Computed values

B1 strontium oxide by PBE0 => calculated lowest direct band-gap energy E_dir 5.697 eV; vs expt.: smallest direct gap 5.79 eV (NaCl type, single crystal, 2 K, direct gap at X point)
Sb3AsSe3 in R3m, -2.4% axial strain in the [1-100] direction by HSE06 hybrid DFT => calculated lowest direct band-gap energy E_dir 1.646 eV
NaCl-type cesium bromide by GW (G₀W₀@PBE) => calculated lowest direct band-gap energy E_dir 6.980 eV; vs expt.: CsBr (Pm-3m): band gap 7.3 eV
Al4Se3S in P3m1 by HSE06@PBE => calculated lowest direct band-gap energy E_dir 3.056 eV
Pb2SeTe in Pm by MS2 => calculated lowest direct band-gap energy E_dir 0.402 eV; vs expt.: PbSe0.5Te0.5 (alloy, Fm-3m): band gap 0.3 eV (300 K, optical gap)
LuScB2S6 in R-3 by HSE06 hybrid DFT => calculated lowest direct band-gap energy E_dir 3.206 eV
hexagonal boron nitride by GW (G₀W₀@PBE) => calculated lowest direct band-gap energy E_dir 4.951 eV; vs expt.: BN (hexagonal (h-BN), P63/mmc): smallest direct gap 6.4 eV (film, 300 K, photocurrent spectroscopy)
LaBi2O4Cl in P4/mmm by r2SCAN meta-GGA => calculated lowest direct band-gap energy E_dir 2.092 eV; vs expt.: LaBi2O4Cl (P21/c): band gap 2.79 eV (powder, optical absorption edge)
AlB2P2Sb in P3m1 by HSE06@PBE => calculated lowest direct band-gap energy E_dir 1.271 eV
zincblende zinc sulfide, +2.4% axial strain along [111] at fixed cross-section by HSE06 hybrid DFT => calculated lowest direct band-gap energy E_dir 2.986 eV; vs expt.: unstrained ZnS (β, F-43m): band gap 3.54 eV (300 K)
Rb3Na2Br5 in I4/mmm, +4.5% biaxial strain in the (001) plane, other dimensions held by HSE06 hybrid DFT => calculated lowest direct band-gap energy E_dir 4.789 eV
BaAlBO3F2 in P-62c, +1.5% axial strain along [0001] at fixed cross-section by HSE06@PBE => calculated lowest direct band-gap energy E_dir 8.271 eV; vs expt.: unstrained BaAlBO3F2 (P-62c): optical gap 7.52 eV (UV absorption edge)
strontium lanthanum aluminate (SrLaAlO4) in I4mm by GW (G₀W₀@PBE) => calculated lowest direct band-gap energy E_dir 5.295 eV
YScIn2N4 in Cm, +4.5% shear strain between [001] and [010] by HSE06 hybrid DFT => calculated lowest direct band-gap energy E_dir 2.237 eV
Sn3GeO4 in Cm by PBE0@PBE => calculated lowest direct band-gap energy E_dir 3.130 eV
Mg4AsI5 in I4/mmm by PBE0@PBE => calculated lowest direct band-gap energy E_dir 2.819 eV
InAlO3 in P63/mmc by r²SCAN+rVV10 => calculated lowest direct band-gap energy E_dir 3.042 eV
AsP, ultrathin sheet, biaxial in-plane strain ε = +0.75% by DFT (PBEsol) => calculated lowest direct band-gap energy E_dir 0.795 eV
SnSSe in P3m1 by r²SCAN+rVV10 => calculated lowest direct band-gap energy E_dir 1.233 eV
GaAlAs2 in P3m1, +1.2% biaxial strain in the (0001) plane by DFT (PBE) => calculated lowest direct band-gap energy E_dir 0.657 eV
GeSi7 in Pm, -2.4% uniaxial strain along [001] by B3PW91 => calculated lowest direct band-gap energy E_dir 1.160 eV
hafnium oxide (HfO2) in P42/nmc, +1% axial strain in the [001] direction by HSE06@PBE => calculated lowest direct band-gap energy E_dir 6.556 eV; vs expt.: unstrained HfO2 (phase not stated): smallest direct gap 5.9 eV
Ga2InN3 in P-3m1 by DFT (PBE) => calculated lowest direct band-gap energy E_dir 1.065 eV
bismuth oxyselenide (Bi2O2Se) in I4/mmm, (110) plane strained biaxially by +3.6% by GLLB-SC => calculated lowest direct band-gap energy E_dir 2.155 eV
InTe, sheet, on the lattice of InSe by PBEsol+D3(BJ)+SOC => calculated lowest direct band-gap energy E_dir 1.535 eV
Pb2BiTaO6 in Amm2 by r²SCAN+rVV10 => calculated lowest direct band-gap energy E_dir 2.082 eV
octalithium plumbate (Li8PbO6) in R-3, -0.8% axial strain in the [0001] direction by PBE0@PBE => calculated lowest direct band-gap energy E_dir 4.949 eV
InGaAlN3 in P3m1 by r²SCAN+rVV10 => calculated lowest direct band-gap energy E_dir 0.868 eV
Li2NbBiO6 in R-3, -0.75% axial strain in the [0001] direction by PBE0@PBE => calculated lowest direct band-gap energy E_dir 4.011 eV
Pb3SnSe4 in P4/mmm, +1.6% axial strain in the [110] direction by DFT (PBE) (remark: doubtful: the gap is so narrow that the bands may be crossed or inverted) => calculated lowest direct band-gap energy E_dir 0.017 eV
zinc silicate (Zn2SiO4) in I-42d by HSE06@PBE => calculated lowest direct band-gap energy E_dir 4.747 eV; vs expt.: Zn2SiO4 (willemite, R-3): band gap 5.4 eV
SiGe in C2/c, pressurized to 1 GPa by DFT (PBE) => calculated lowest direct band-gap energy E_dir 0.714 eV